First-principles data

GGA-PBEsol gives SiGe (P3m1) (biaxial ε_∥ = +1%, (0001) plane) a lattice parameter a of 3.962 Å, a lattice parameter c of 12.81 Å, a mass per unit volume of 3.842 g/cm³, an average nearest-neighbor distance ⟨d_NN⟩ of 2.395 Å, a shortest center-to-vertex distance in the Si coordination polyhedron of 2.350 Å and a longest Si bond length in the first coordination shell of 2.426 Å.
GGA-PBEsol gives NbZr₂TiSi₄ (Pmmm) a lattice parameter a of 3.719 Å, a b-axis lattice constant of 4.569 Å, a lattice parameter c of 7.592 Å, a mass per unit volume of 5.606 g/cm³, an average nearest-neighbor distance ⟨d_NN⟩ of 2.624 Å and a shortest center-to-vertex distance in the Si coordination polyhedron of 2.575 Å.
GGA-PBE predicts that alpha-sodium hydroxide has a lattice parameter a of 3.436 Å, a lattice parameter c of 3.421 Å, a mass per unit volume of 1.970 g/cm³, a shortest center-to-vertex distance in the Na coordination polyhedron of 2.332 Å and a longest Na bond length in the first coordination shell of 2.446 Å. Experiment gives NaOH (Cmcm) a = 3.404 Å (alpha, orthorhombic, 300 K, Cmcm setting, synchrotron powder X-ray diffraction, on the paper's own axes) and a density of 2.03 g/cm³.
GGA-PBE gives L10 PtZn (P4/mmm) (at 3 GPa) a lattice parameter a of 2.862 Å, a lattice parameter c of 3.512 Å, a mass per unit volume of 15.04 g/cm³, an average nearest-neighbor distance ⟨d_NN⟩ of 2.679 Å, a shortest center-to-vertex distance in the Zn coordination polyhedron of 2.679 Å and a longest Zn bond length in the first coordination shell of 2.862 Å. In the lab, PtZn (P4/mmm) at ambient pressure shows a = 2.864, c = 3.51 Å (diffraction).
GGA-PBEsol gives α-iron a lattice parameter a of 2.788 Å, a mass per unit volume of 8.558 g/cm³ and an average nearest-neighbor distance ⟨d_NN⟩ of 2.415 Å. In experiments on it, a = 2.93 Å (δ (bcc), high-temperature phase, X-ray diffraction) and the density is 7870 kg/m³ (at STP).
r2SCAN meta-GGA predicts that SrMg2PAs (P4mm) has a lattice parameter a of 4.420 Å, a lattice parameter c of 6.934 Å, a mass per unit volume of 2.969 g/cm³ and an average nearest-neighbor distance ⟨d_NN⟩ of 2.641 Å.
GGA-PBEsol predicts that LaYCu2Sb4 (P4mm) has a lattice parameter a of 4.291 Å, a lattice parameter c of 9.977 Å, a mass per unit volume of 7.611 g/cm³, an average nearest-neighbor distance ⟨d_NN⟩ of 2.871 Å, a shortest center-to-vertex distance in the Cu coordination polyhedron of 2.635 Å and a longest Cu bond length in the first coordination shell of 2.636 Å.
GGA-PBEsol gives ZnNa₂Br₄ (Pnma) (biaxial ε_∥ = -0.8%, (001) plane) a lattice parameter a of 14.31 Å, a b-axis lattice constant of 8.457 Å, a lattice parameter c of 6.740 Å, a mass per unit volume of 3.510 g/cm³, an average nearest-neighbor distance ⟨d_NN⟩ of 2.548 Å and a shortest center-to-vertex distance in the Na coordination polyhedron of 2.904 Å. In the lab, ZnNa2Br4 (Pnma) shows a = 14.463, b = 8.53, c = 6.766 Å (diffraction, on the paper's own axes).